Comparing methods with experiment: volume

o-YbMnO3. Calculations give 11.09 Å³/atom with DFT-HSE06, 10.95 Å³/atom with r²SCAN+U and 10.78 Å³/atom with DFT-r2SCAN. Experiment gives 11.02 Å³/atom (diffraction).

Tl2Ni(CN)4 (P21/c). Calculations give 18.21 Å³/atom with DFT-r2SCAN. In the lab it is 18.55 Å³/atom (293 K, diffraction).

C4H14F5N2Sc (Ibam). Calculations give 8.13 Å³/atom with r²SCAN+rVV10. In the lab it is 8.46 Å³/atom (93 K, diffraction).

BiAuBr6 (P-1). Calculations give 31.06 Å³/atom with r²SCAN+rVV10. Measurements give 31.30 Å³/atom (diffraction).

C4H6CuN6Na2O4 (P2/c). Calculations give 10.62 Å³/atom with r²SCAN+rVV10. In the lab it is 11.10 Å³/atom (150 K, diffraction).

RuB2 (Pmmn). Calculations give 8.758 Å³/atom with DFT (LDA), 8.963 Å³/atom with DFT-r2SCAN, 8.814 Å³/atom with DFT-HSE06, 9.037 Å³/atom with DFT-PBE and 8.84 Å³/atom with DFT-PBEsol. Experiment gives 8.97 Å³/atom (diffraction).

Ni3V2O8 (Cmce). Calculations give 10.27 Å³/atom with DFT-PBEsol, 10.53 Å³/atom with DFT-r2SCAN, 10.67 Å³/atom with PBE0, 9.86 Å³/atom with DFT (LDA) and 10.68 Å³/atom with DFT-HSE06. In the lab it is 10.65 Å³/atom (diffraction).

Ta2Ni3S8 (Pbam). Calculations give 18.17 Å³/atom with r²SCAN+rVV10 and 18.91 Å³/atom with DFT-r2SCAN. In the lab it is 18.10 Å³/atom (diffraction).

FeVMoO7 (P-1). Calculations give 14.81 Å³/atom with DFT-PBE, 14.38 Å³/atom with r²SCAN+U, 14.38 Å³/atom with DFT-HSE06, 14.97 Å³/atom with PBE+U and 14.29 Å³/atom with DFT-r2SCAN. Measurements give 14.30 Å³/atom (153 K, diffraction).

CsNa2Li4B7O14 (P-1). Calculations give 10.88 Å³/atom with DFT-r2SCAN. In the lab it is 10.89 Å³/atom (296 K, diffraction).

C6H8Cl2CuN2 (C2/m). Calculations give 10.25 Å³/atom with r²SCAN+rVV10. Measurements give 10.72 Å³/atom (93 K, diffraction).

KErMo2O8 (Pbcn). Calculations give 15.3 Å³/atom with DFT-r2SCAN. In the lab it is 15.14 Å³/atom (100 K, diffraction).

inverse trirutile Cr2WO6. Calculations give 10.31 Å³/atom with DFT-HSE06, 10.29 Å³/atom with r²SCANh, 10.26 Å³/atom with r²SCAN+rVV10, 10.34 Å³/atom with DFT-r2SCAN and 10.51 Å³/atom with DFT-PBE. Experiment gives 10.35 Å³/atom (diffraction).

CaMnSi2O6 (C2/c). Calculations give 11.93 Å³/atom with DFT-PBE, 11.67 Å³/atom with DFT-HSE06, 11.43 Å³/atom with r²SCAN+U+rVV10, 11.57 Å³/atom with r²SCAN+U and 11.52 Å³/atom with DFT-r2SCAN. In the lab it is 11.48 Å³/atom (diffraction), 11.65 Å³/atom (diffraction) and 11.65 Å³/atom (diffraction).

AgPdZr2F11 (C2/m). Calculations give 15.51 Å³/atom with DFT-r2SCAN. In the lab it is 15.31 Å³/atom (diffraction).

C5H5NO3SZn (P21/c). Calculations give 10.47 Å³/atom with r²SCAN+rVV10. Experiment gives 11.53 Å³/atom (273 K, diffraction).